Calculations on RbK₅Br₆ (rubidium potassium bromide) in #12 (keeping the RbK₅Cl₆ lattice) with PBE0 yield a theoretical band gap of 6.85 eV.
With DFT-PBE, we obtain for orthorhombic SnCsI<sub>2</sub>Br in Imma, No. 74 (ordered, space group C2/m) a m<sub>e</sub>* of 0.11 mₑ.
With GW (G0W0 from PBE), we obtain for tetragonal ScInN<sub>2</sub> in P-4m2, No. 115 (under biaxial strain of +1% in the (001) plane) a theoretical minimum direct band gap of 2.715 eV.
With DFT (LDA), we obtain for trigonal GeSi<sub>2</sub> in P3m1, No. 156 (+2% strain applied along the [0001] axis) a m<sub>e</sub>* of 0.27 mₑ.
Calculations on rock-salt CaO in Fm-3m with MACE-MPA-0 (machine-learned potential) yield a volume of 14.1 Å^3/atom. Measurements on it find a volume of 13.95 Å³/atom (298 K, diffraction).
Calculations on cubic LiNa<sub>3</sub>Br<sub>4</sub> in P-43m, No. 215 with vdW-DF yield a theoretical minimum direct band gap of 4.388 eV.
Calculations on orthorhombic GeSi<sub>2</sub>O<sub>6</sub> in C222, No. 21 (under biaxial strain of -0.5% in the (001) plane) with DFT-PBE yield an energy difference ΔE with respect to the unstrained lattice of 0.353 meV atom⁻¹ and a direction-averaged in-plane stress σ<sub>ip</sub> (positive for tension) of -0.582 GPa.
Calculations on wurtzite InN in P63mc with MS2 yield a volume of 15.5 Å^3/atom. In experiments on it, the volume is 15.39 Å³/atom (diffraction).
With LAK, we obtain for wurtzite InSb in P63mc a volume of 37.6 Å^3/atom. When InSb (F-43m) is measured, the volume is 33.85 Å³/atom (diffraction).
With WC, we obtain for PtCo3Ge2Si2 in Pm a near-Fermi-level density of states (DOS, window half-width ≈ 0.2 eV) of 0.407 states/eV per atom.
Calculations on monoclinic GaScO<sub>3</sub> in C2/m, No. 12 with DFT-PBE yield a m<sub>e</sub>* of 0.45 mₑ.
Calculations on L12 NiAu3 in Pm-3m with DFT-PBEsol yield a mean Fermi velocity ⟨v<sub>F</sub>⟩ of 4.970 10⁵ m/s, a Hill-averaged shear modulus G<sub>H</sub> of 29.53 GPa, a VRH-averaged elastic modulus E of 84.09 GPa, an elastic stiffness constant C<sub>11</sub> of 206.3 GPa, an elastic stiffness constant C<sub>12</sub> of 172.5 GPa and an elastic stiffness constant C<sub>44</sub> of 42.88 GPa.
Calculations on CoFe in Cm with DFT-PBEsol yield a volume of 10.9 Å^3/atom. In experiments on CoFe (Pm-3m), the volume is 11.66 Å³/atom (diffraction).
With PET-OMat-S (machine-learned potential), we obtain for tetragonal V<sub>2</sub>ZrCo<sub>2</sub> in I4/mmm, No. 139 an elastic stiffness constant C<sub>44</sub> of 44.44 GPa, a Poisson's ratio from the Hill-averaged bulk and shear moduli of 0.395, a longitudinal sound velocity v<sub>l</sub> (polycrystalline) of 5.369 km/s, a v<sub>t</sub> (polycrystal) of 2.236 km/s and an elastic Debye temperature θ<sub>D</sub> of 306.9 K.
With rev-vdW-DF2, we obtain for trigonal Ge<sub>2</sub>SbScTe<sub>5</sub> in P3m1, No. 156 (+2% strain applied along the [1-100] axis) (remark: doubtful) a m<sub>e</sub>* of 0.16 mₑ.
Calculations on antifluorite sodium oxide with DFT-r2SCAN (remark: without LO-TO splitting) yield a highest optical phonon frequency at Γ of 298 cm-1.
With DFT-PBE, we obtain for α-cristobalite SiO2 in P41212 a volume of 15.3 Å^3/atom. Experimentally, SiO2 (P41212) has a volume of 14.35 Å³/atom (diffraction).
With DFT (LDA), we obtain for L12 Pd<sub>3</sub>Lu (remark: doubtful) a near-Fermi-level density of states (DOS, window half-width ≈ 0.2 eV) of 0.597 states/eV per atom.
With GFN1-xTB (tight binding), we obtain for Ga2Al2SbAs3 in R3m (+3% biaxial strain in the (11-20) plane) a volume of 24.9 Å^3/atom.
Calculations on tetragonal GeSe<sub>2</sub> (germanium diselenide) in P4<sub>2</sub>/nmc, No. 137 with PBE+D3(BJ) yield a calculated density of 5.089 g/cm³, a nearest-neighbor distance averaged over all atoms of 2.405 angstrom, a lattice parameter along the a axis of 3.702 angstrom and an average Se-site bond length (2 nearest neighbors) of 2.405 angstrom. In the lab, GeSe2 (amorphous) shows a density of 4.16 g/cm³ (293 K).
Calculations on trigonal TaSiC<sub>2</sub> in P3m1, No. 156 with PET-OMat-S (machine-learned potential) yield a volume of 12.4 Å^3/atom.
With DFT-PBEsol, we obtain for trigonal CaPbSb<sub>4</sub>O<sub>12</sub> in P-31m, No. 162 (+2% strain applied along the [1-100] axis) an average transverse strain of -0.726 %.
With DFT (LDA), we obtain for a free-standing 2D crystal of In₆SSe₄Te (remark: doubtful: a label or description may not fit the structure that was computed) a theoretical minimum direct band gap of 1.227 eV.
With SCAN, we obtain for CsCl-type cesium bromide in Pm-3m, No. 221 (1 GPa) a volume of 37.8 Å^3/atom.
With rSCAN, we obtain for cubic TiFe in Pm-3m, No. 221 a mean Fermi velocity ⟨v<sub>F</sub>⟩ of 5.470 10⁵ m/s.
With GW (G0W0 from PBE), we obtain for KNO3 in R3m a theoretical minimum direct band gap of 7.331 eV.
With PET-OMat-S (machine-learned potential), we obtain for trigonal PdMnSbBi in P3m1, No. 156 (under biaxial strain of +0.75% in the (0001) plane) a volume of 22.3 Å^3/atom.
With DFT-PBE, we obtain for trigonal InAl<sub>3</sub>N<sub>2</sub>As<sub>2</sub> in P3m1, No. 156 (ordered, space group P3m1, 33% unlike pairs) a volume of 17.9 Å^3/atom.
With DFT-r2SCAN, we obtain for triclinic Pt<sub>8</sub>MoHf in P-1, No. 2 a near-Fermi-level density of states (DOS, window half-width ≈ 0.2 eV) of 0.973 states/eV per atom.
Calculations on tetragonal V<sub>2</sub>LaLiO<sub>7</sub> in I-4m2, No. 119 (+2% strain applied along the [110] axis) with PBEsol+U yield a volume of 11.7 Å^3/atom.
With SevenNet-0+D3(BJ) (machine-learned potential), we obtain for tetragonal TaAs (tantalum arsenide) in I4<sub>1</sub>md, No. 109 (under biaxial strain of -1.5% in the (001) plane) a minimum optical phonon frequency ω<sub>min</sub> at the Γ point (imaginary modes negative) of 85.48 cm-1.
Calculations on orthorhombic NbTiO<sub>4</sub> in Pca2<sub>1</sub>, No. 29 (under biaxial strain of -1.2% in the (100) plane) with DFT-PBE yield a largest single-site spin moment (m<sub>max</sub>) of 0.395 μB, an energy difference ΔE with respect to the unstrained lattice of 2.530 meV atom⁻¹ and a direction-averaged in-plane stress σ<sub>ip</sub> (positive for tension) of -2.683 GPa.